* orthorhombic Ti3NiN in Cmcm, No. 63: PET-OMat-S (machine-learned potential) bulk modulus B0 168 GPa
* trigonal K2PbSnBi2 in P3m1, No. 156: PET-OMat-S (machine-learned potential) bulk modulus B0 18 GPa
* rhombohedral Pb3Zn2S5 in R-3m, No. 166: PET-OMAD-S (machine-learned potential) bulk modulus B0 69 GPa
* rhombohedral Zr3Mo2 in R-3m, No. 166: DFT (PBEsol) bulk modulus B0 138 GPa
* trigonal CuPdAu7 in P312, No. 149: hybrid DFT (HSE06) bulk modulus B0 146 GPa
* orthorhombic WRuIrCo in Pmmm, No. 47: SevenNet-0 (machine-learned potential) bulk modulus B0 282 GPa
* orthorhombic InB4N5 in Imm2, No. 44: SevenNet-0 (machine-learned potential) bulk modulus B0 307 GPa
* calcite-type ScBO3 in R-3c: DFT (PBEsol) bulk modulus B0 172 GPa; vs expt.: bulk modulus = 166 GPa (synchrotron powder XRD in a diamond anvil cell at room temperature)
* trigonal BaSrZn2SiAl in P3m1, No. 156: PET-MAD-S 1.6 (machine-learned potential) bulk modulus B0 43 GPa
* orthorhombic Y2Co4SiGeAs2 in Amm2, No. 38: PET-OMat-S (machine-learned potential) bulk modulus B0 125 GPa
* orthorhombic TaMo2 in Cmcm, No. 63: EAM (force field) bulk modulus B0 240 GPa
* PtPd2Cd in P4/mmm: hybrid DFT (HSE06) bulk modulus B0 163 GPa
* tetragonal TiWMo2Si8 in P4/mmm, No. 123: hybrid DFT (HSE06) bulk modulus B0 209 GPa
* orthorhombic Ca2Cu2SbAs in Imma, No. 74: DFT (PBEsol) bulk modulus B0 63 GPa
* Sn3Si6C in Imm2: DFT (r2SCAN) bulk modulus B0 82 GPa
* cubic W3In in Pm-3n, No. 223: DFT (PBEsol) bulk modulus B0 256 GPa
* cubic Mg6Al2N in Fm-3m, No. 225: PET-OMAD-S (machine-learned potential) bulk modulus B0 53 GPa
* tetragonal Rh2FeAl in P4/mmm, No. 123: hybrid DFT (HSE06) bulk modulus B0 213 GPa
* hexagonal Zr4InO2S in P-6m2, No. 187: SevenNet-0 (machine-learned potential) bulk modulus B0 135 GPa
* cubic PtGe2 in Fm-3m, No. 225: HSE12s bulk modulus B0 133 GPa
* tetragonal MgTi2W in P4/mmm, No. 123: hybrid DFT (HSE06) bulk modulus B0 104 GPa
* Ta2W3Mo2 in R-3m: PET-MAD-S 1.6 (machine-learned potential) bulk modulus B0 200 GPa
* cubic LiHfIrGe in F-43m, No. 216: PET-MAD-S 1.6 (machine-learned potential) bulk modulus B0 155 GPa
* tetragonal SrPdAuSi2 in I-4m2, No. 119: MACE-MPA-0 (machine-learned potential) bulk modulus B0 87 GPa